Calculated properties

formula	space group	functional	average volume per atom [Å³/atom]	measured
cubic Laves phase LaIr2	-	r²SCAN+rVV10	18.8	volume 18.92 Å³/atom (diffraction)
Cs2AgF4	Cmce	revTPSS	21.8	Cs2AgF4 (I4/mmm): volume 21.27 Å³/atom (diffraction)
Al5 Co2	P6_3/mmc	optB88-vdW	13.8	volume 13.67 Å³/atom (diffraction)
Mo1 O7 Se1 Zn2	P2_1	HSEsol	13.7	volume 13.87 Å³/atom (293 K, diffraction)
O1 Tl2	R-3m	DFT (r2SCAN)	23.8	volume 22.51 Å³/atom (diffraction)
chiolite (Na5Al3F14)	-	r²SCAN+D3	11.2	volume 11.63 Å³/atom (diffraction)
CdI2-type MnI2	-	DFT-PBEsol	32.6	-
As1 K1 Se2	Cc	RPBE	38.5	As1 K1 Se2 (P1): volume 30.79 Å³/atom (diffraction)